compound; symmetry; case; theory; remark; computed band gap [eV]; measured
ZrTaCN(11-20) surface; #156; 9.4-Å-thick slab; rev-vdW-DF2; -; 0.00; -
inverse perovskite Ba3PbO; -; -; LDA; -; 0.00; -
CdGeBr2Cl4; -; nanosheet; GGA-PBEsol; -; 2.21; -
Ga2AlAsSb2(11-20) surface; #156; 8.5-Å-thick slab; r²SCAN; -; 1.04; -
InSb; -; (110)-oriented slab, thickness ≈ 9 Å, As substituted for the outermost Sb; GGA-PBE; -; 0.59; -
Al3P2As(11-20) surface; #156; 7.8-Å-thick slab; GGA-PBEsol; -; 1.18; -
Bi4O4TeSe; Cmmm; -; SCAN; -; 0.29; -
rutile TiO2(100) surface; -; 11.5-Å-thick slab; LDA; -; 2.04; bulk TiO2 (rutile, P42/mnm): band gap = 3.05 eV
BiSbSeTe2; #160; nanosheet, N = 2 layers; HSE06@PBE; -; 0.66; -
TiCrC2(10-10) surface; #166; 5.1-Å-thick slab; r²SCAN; doubtful; 0.00; -
cubic HgTe(110) surface; #216; 9.2-Å-thick slab; GGA-PBEsol; -; 0.65; bulk HgTe (F-43m): band gap = 0.0 eV (300 K)
InGaO3; #155; -; GGA-PBE; -; 1.69; InGaO3 (β-Ga2O3 type, C2/m): band gap = 3.3 eV (approximate)
Ba3Zn3As2TeO14; #150; -; GGA-PBE; -; 2.35; -
alpha-quartz SiO2; P3121; (0001) surface, 7.4 Å film; HSE06@PBE; -; 5.41; bulk SiO2 (quartz, P3121): band gap = 9.0 eV (approximate)
SrCu2Ga; R-3m; (11-20) surface, 8.5 Å film; GGA-PBEsol; -; 0.00; -
In6P5As(010) surface; #8; 12.5-Å-thick slab; GGA-PBE; -; 1.02; -